Q: What does PBE give for a neutral Sb interstitial in NiSb2 (space group Pnnm) (24-atom cell)?
A: The max. displacement of host atoms is 2.165 Å.

Q: What does MACE-MPA-0 (machine-learned potential) give for ordered In0.75Al0.25Sb0.75P0.25 (space group Pmm2, orthorhombic)?
A: The incompressibility is 47 GPa.

Task: estimate the RPBE result for the B2 CoAl(110) surface (space group Pm-3m, cubic) (16.2 Å film) (remark: doubtful: it includes the strain energy of another functional's geometry).
Answer: surface energy 1.94 J/m²

Experiment gives GaSe (P63/mmc) a smallest direct gap of 1.97 eV (powder, diffuse reflectance).
Task: estimate the PBE+D3(BJ)+SOC result for β-GaSe.
Answer: theoretical minimum direct energy gap 0.846 eV

Q: What does r2SCAN give for the Re1 S1 Te1(001) surface (space group F-43m, cubic) (10.0 Å film) (remark: doubtful: it includes the strain energy of another functional's geometry)?
A: The surface energy is 0.56 J/m².

Task: estimate the PBEsol result for Sn2SiGeO8 (space group Cmmm).
Answer: lattice parameter a 6.361 Å, cell parameter along the b axis 6.488 Å, c 3.007 Å, density ρ 6.238 g/cc, average nearest-neighbor distance 1.864 Å and average distance between Ge and its 6 nearest neighbours 1.927 Å

Task: estimate the LAK result for Al1 Cd1 Ga1 S4 (space group I-4, tetragonal) (remark: doubtful).
Answer: harmonic average of the effective mass of holes over crystal directions 0.583 m_e

Task: estimate the PBE result for ZrNbN2 (space group P-6m2).
Answer: lattice parameter a 3.070 Å, c 5.572 Å, density ρ 7.748 g/cc, average nearest-neighbor distance 2.236 Å and shortest interatomic distance 2.217 Å

Q: What does LDA give for a 2D slab of Mo1 Nb1 Se4 (space group Cm, monoclinic) (2 layers)?
A: The density of states N(E) averaged over approximately E_F ± 0.2 eV is 0.635 states/eV per atom.

Task: estimate the PET-OMat-S (machine-learned potential) result for Br replacing Se (BrSe) in Sc1 Se1 (space group I4/mmm, tetragonal) (under -1.6% of biaxial strain in the (001) plane, 1 in 16).
Answer: energy of substitution 1.46 eV

Task: estimate the HSE06 result for Ge1 O3 Ti1 (space group R-3, rhombohedral).
Answer: theoretical band gap 2.08 eV

Task: estimate the PBE result for the C1 N2 Nb2 W1(11-20) surface (space group P3m1, trigonal) (8.8 Å film).
Answer: density of states N(E) averaged over approximately E_F ± 0.2 eV 0.522 states/eV per atom

Q: What does PBEsol give for Pd1 Pt3 Si4 (space group Pmc21, orthorhombic)?
A: The lattice parameter a is 3.572 Å, the cell parameter along the b axis is 11.91 Å and the c is 5.571 Å.

Task: estimate the PBE+D3(BJ) result for a neutral Mo monovacancy (VMo) in ordered W0.5Mo0.5S2 (space group P-6m2, hexagonal) (under +3% of biaxial strain in the (0001) plane, 24-atom cell) (remark: doubtful: the moment doesn't fit the electron count, so bands are partly filled on this k-mesh).
Answer: net magnetic moment of the simulation cell (spin only) 1.796 μB and highest spin moment of any atom 0.259 μB

Task: estimate the PET-OMat-S (machine-learned potential) result for the ordered In0.5Ga0.5As(100) surface (space group Pmn21, orthorhombic) (8.3 Å film).
Answer: surface energy 0.40 J/m²

Experimentally, Al2ZnO4 (Fd-3m) has a volume of 9.44 Å³/atom (diffraction).
Task: estimate the PBE+D3 result for Al2ZnO4 spinel (space group Fd-3m).
Answer: mean atomic volume 9.7 Å³/atom